Computed values

[DFT (LDA)] PbSiGe2 (R3m), (11-20) surface, 8.5 Å film (remark: doubtful): work function = 4.73 eV
[RPBE] yttrium niobium silicide YNbSi4 (Amm2, No. 38), (010) surface plane, thickness t = 7.3 Å (remark: doubtful: it includes the strain energy of another functional's geometry): surface energy σ = 1.34 J m-2
[DFT-PBEsol] ThOSe (P4/nmm), (100) surface, 4.0 Å film: VBM depth below vacuum = 6.04 eV
[DFT-PBE] Pt-Ni-Al compound Pt3NiAl6 (P3m1, No. 156), (11-20) surface plane, thickness t = 6.2 Å (remark: doubtful: it includes the strain energy of another functional's geometry): surface energy σ = 1.48 J m-2
[DFT (LDA)] CSi3 (P3m1, No. 156), V_Si^0 (next to 3 C), Si-rich limit, 36-atom supercell (remark: doubtful: it includes the strain energy of another functional's geometry): defect formation enthalpy ΔHf = 0.04 eV
[DFT-PBEsol] niobium nitride(110) (I41md, No. 109), thickness t = 7.1 Å: surface energy σ = 3.09 J m-2
[DFT-PBE] NbW2 (Fmmm), (010) surface, 4.5 Å film: density of states N(E) averaged over approximately EF ± 0.2 eV = 1.089 states/eV per atom
[DFT-PBEsol] YBi2O4Br (P4/mmm, No. 123), S_Br, 1 of 4 replaced: substitutional energy = 2.49 eV
[r²SCAN+D3(BJ)] 1T-TiS2 (P-3m1), neutral Ti vacancy, 27-atom cell (remark: doubtful: the average over energy may be far from the value at the Fermi level itself, and can even change the other way): density of states N(E) averaged over approximately EF ± 0.4 eV = 0.067 states/eV per atom
[DFT (LDA)] Au-Ag-Sn compound Au3Ag3Sn2 (P-6m2, No. 187), Bi_Sn (site 1 of 2), 16.7% Bi doping (remark: doubtful): density of states N(E) averaged over approximately EF ± 0.4 eV = 0.318 states/eV per atom
[RPBE+D3] In2AlPAs2(010) (Cm, No. 8), thickness t = 8.4 Å: E_vac − E_CBM = 3.79 eV
[HSEsol] rutile TiO2 (P42/mnm), (100) surface, 6.9 Å film: calculated Eg^dir = 3.709 eV; vs experiment: bulk TiO2 (rutile, P42/mnm): smallest direct gap = 3.2 eV
[PET-OMat-S (machine-learned potential)] tantalum vanadium carbide Ta2VC3 (P-3m1, No. 164): bulk modulus = 298 GPa
[DFT-PBE] orthorhombic SrSnO3 (Pnma), (100) surface, 5.8 Å film: VBM depth below vacuum = 5.13 eV; vs experiment: SrSnO3 (Pnma): ionisation energy = 7.923 eV (film, 11 nm, in situ UPS)
[PET-OMat-S (machine-learned potential)] Sc2AlBP4 (Cm): ΔHf = -0.51 eV/atom
[MACE-MPA-0 (machine-learned potential)] La4HfZr2O12 (R-3): Debye temperature from elastic wave velocities = 432.4 K
[DFT-PBE] molybdenum rhenium sulfide Mo3ReS8 (Pmm2, No. 25), I_S (site 1 of 4), 1 of 16 replaced (remark: doubtful: it includes the strain energy of another functional's geometry): substitutional energy = 1.32 eV
[DFT-PBE] cobalt nickel silicide Co4NiSi10 (C2/m, No. 12), V_Si^0 (site 3 of 5), supercell of 45 atoms: density of states N(E) averaged over approximately EF ± 0.4 eV = 0.329 states/eV per atom
[DFT-PBE] tetragonal zirconia(100), thickness t = 5.4 Å: E_vac − E_CBM = 2.17 eV; vs experiment: ZrO2 (phase not stated): electron affinity = 2.4 eV
[r²SCAN+rVV10] L21 Co2FeSi, Mn_Fe, 1 of 8 replaced: total spin moment ms of the cell = 46.91 μB, maximum spin magnetic moment on a single atom = 3.403 μB
[TASK] ordered Ge0.7Si0.3 (Cm, No. 8): calculated widest band gap in the vicinity of the Fermi level = 0.990 eV, calculated HOMO-LUMO gap = 0.990 eV
[PBE+D3] calcium diantimonide (Cmcm, No. 63): density of states N(E) averaged over approximately EF ± 0.4 eV = 0.334 states/eV per atom
[DFT-r2SCAN] CuPt-type Ga0.5In0.5As(11-20), thickness t = 4.2 Å: nearest-neighbor distance averaged over all atoms = 2.451 Å, height difference between the highest and lowest nuclei in the film = 2.792 Å, shortest interatomic distance = 2.393 Å
[DFT-PBEsol] Co-Al compound Co3Al8 (C2/m, No. 12): density of states N(E) averaged over approximately EF ± 0.4 eV = 0.412 states/eV per atom
[PBE+D3(BJ)] ordered Ga0.5Al0.5P(11-20) (P3m1, No. 156), thickness t = 9.6 Å: surface energy σ = 1.00 J m-2
[MACE-MPA-0+D3(BJ) (machine-learned potential)] orthorhombic tridymite (silica) (C2221, No. 20): ΔHf = -2.99 eV/atom; vs experiment: SiO2 (α-quartz, P3221): formation enthalpy = -910.7 kJ/mol (298 K)
[PBE+D3(BJ)] tantalum palladium sulfide Ta2PdS6 (C2/m, No. 12), freestanding sheet, layer number N = 1: work function = 5.53 eV
[DFT (LDA)] tantalum molybdenum sulfide TaMo3S8 (Pmm2, No. 25), S_Mo^0 (site 2 of 3), 24 atoms per supercell, pure elements as reference (remark: doubtful: it includes the strain energy of another functional's geometry): defect formation enthalpy ΔHf = 5.33 eV
[MACE-MPA-0 (machine-learned potential)] ordered Sc0.5Al0.5BN2 (Pm, No. 6) (remark: doubtful: the cell and its end members may not have kept one structure): alloy formation enthalpy from the Pmc21 parent compounds AlBN2 and ScBN2 = 47.10 meV atom⁻¹
[r²SCAN+rVV10] ordered In0.6Al0.2Ga0.2P(010) (Cm, No. 8), thickness t = 4.0 Å: E_vac − E_CBM = 3.59 eV
[revTPSS] Nb-Mo compound NbMo2 (P-3m1, No. 164): density of states N(E) averaged over approximately EF ± 0.4 eV = 0.553 states/eV per atom
[MACE-MPA-0 (machine-learned potential)] barium titanium ruthenium oxide Ba2TiRuO6 (P4/mmm, No. 123): volume = 13.3 Å³ per atom